DFT results

formula	symmetry	system	functional	result	experimental value
CuNOF4	#2	-	DFT-HSE06	calculated band-gap energy 3.47 eV	-
LaSn6Ru3IrTe6	#146	-	DFT-r2SCAN	high-frequency dielectric constant ε_∞ (r2SCAN) 29.69	-
pyrite-type CdS2	-	temperature: 300	r²SCAN+rVV10	κ_L along the highest-κ direction at 300 K (r2SCAN, BTE) 3.07 W/(m K); direction-averaged phonon thermal conductivity of the isotopically pure crystal at 300 K from the Boltzmann transport equation with r2SCAN 3.09 W/(m K); τ_4ph⁻¹/τ_tot⁻¹ for heat-carrying modes (r2SCAN-BTE, T = 300 K) 10.8 %; phonon mean free path at which the normalized cumulative κ_L reaches 0.5 (BTE with r2SCAN, T = 300 K) 47.9 nm; κ_lat along the a axis at 300 K from the phonon Boltzmann equation in r2SCAN 3.07 W/(m K); lattice thermal cond. κ_latt ∥ b (T = 300 K, r2SCAN, Boltzmann eq.) 3.07 W/(m K)	-
Sc4FeRu4Rh	#83	-	DFT-r2SCAN	magnetic moment 0.00 Bohr magnetons per atom	-
ScNi2B2C	I4/mmm	-	DFT-r2SCAN	bulk modulus B_0 211 GPa	-
(110)-oriented Hf2TaAl surface	#63	-	DFT-r2SCAN	surface energy γ 1.96 J m-2	-
KZnP	#194	-	r²SCAN+rVV10	atomic volume 23.7 Å³ per atom	volume = 24.48 Å³/atom (diffraction)
Ruddlesden-Popper distrontium titanate	-	-	DFT-HSE06	calculated band-gap energy 3.52 eV	band gap = 3.52 eV (powder, 295 K, diffuse reflectance)
Ag2Ga2Te3Se	C2	-	MPB, on r²SCAN+rVV10 with the gap of HSE06	minimum center-to-center spacing of two waveguides at a wavelength of 1550 nm 1204 nm	-
(NO)(PF6)	R3m	-	r²SCAN+rVV10	magnetic moment 0.00 Bohr magnetons per atom	-
PbHfS3	#63	-	G0W0 from r²SCAN (with r²SCAN's spin-orbit coupling added)	smallest direct bandgap in single-shot GW (G₀W₀) with spin–orbit effects 2.37 eV; calculated direct QP gap minus fundamental QP gap (G_0W_0, SOC included) 0.32 eV	-
AgBiTi2O6	#146	-	DFT-HSE06	calculated band-gap energy 3.81 eV	-
LaIr2Be2	#139	-	DFT-r2SCAN	calculated band-gap energy 0.00 eV	-
KBaTiNbO6	#31	-	DFT-r2SCAN	atomic volume 13.0 Å³ per atom	-
KAl2SnBi3	#160	-	DFT-r2SCAN	magnetic moment 0.00 Bohr magnetons per atom	-
Ag3Sn2Ge3P6	I-43m	temperature: 900, bands: hse06, carriers: electrons, doping: 19	r²SCAN's bands fitted to HSE06's (with spin-orbit coupling)	E_g of the adopted band structure in HSE06 with spin-orbit interaction 0.46 eV	-
magnesium germanium nitride	#122	-	r²SCAN+rVV10	shear modulus 86 GPa; E 220 GPa	-
Mg3Zn5O8	Pmn21	-	DFT-HSE06	calculated smallest direct band-gap energy E_g,dir 2.86 eV; theoretical density 4.57 g/cm³; E_hull (compound itself excluded from the hull) 41 meV/atom	-
CaMg2H6	#162	-	DFT-HSE06	atomic volume 11.9 Å³ per atom	-
L21 Ni2TaAl	-	-	DFT-r2SCAN	r2SCAN resistivity of a square wire of width 8 nm at 300 K 72.4 micro-ohm cm	-
YSb2O4Cl	P4212	(001) surface	DFT-r2SCAN	IP 6.46 eV	-
CoAlO3	#148	-	r²SCAN+U+rVV10	atomic volume 8.5 Å³ per atom	-
CuAlS2	P-4m2	carriers: electrons	a model fitted to full electron-phonon transport (PBEsol, on bands fitted to HSE06's)	maximum n-type power factor (direction-averaged, from a model fitted to full matrix elements) 8.6 μW/(cm K²)	-
Rb2Co2PtTe6	#162	-	DFT-r2SCAN	ΔE_f -0.49 eV per atom	-
CuBeSe2	#115	spin-orbit: if heavy	phonons alone in r²SCAN, at 300 K	phonon-limited electrical resistivity at 300 K (r2SCAN, including any spin-orbit correction) 33.75 micro-ohm cm; electron MFP at 300 K (r²SCAN, incl. SOC correction if any) 6.3 nm	-
Si3H4	P21	no spin	DFT-r2SCAN	theoretical density 1.33 g/cm³; cohesive energy of the solid 3.30 eV per atom	-
(211)-oriented Na2Sn2S3 surface	#199	-	DFT-r2SCAN	surface energy γ 0.33 J m-2	-
(101)-oriented ThOsSb3 surface	#57	-	DFT-r2SCAN	workfunction 4.20 eV	-
Cu3Sn4	#166	-	DFT-r2SCAN	magnetic moment 0.00 Bohr magnetons per atom	-
trimanganese silicide	#221	-	DFT-r2SCAN	bulk modulus B_0 140 GPa	-
CdBeS2	I-42d	-	r²SCAN+rVV10	atomic volume 18.8 Å³ per atom	-
CaNiCo2O6	#8	-	DFT-r2SCAN	calculated band-gap energy 1.08 eV	-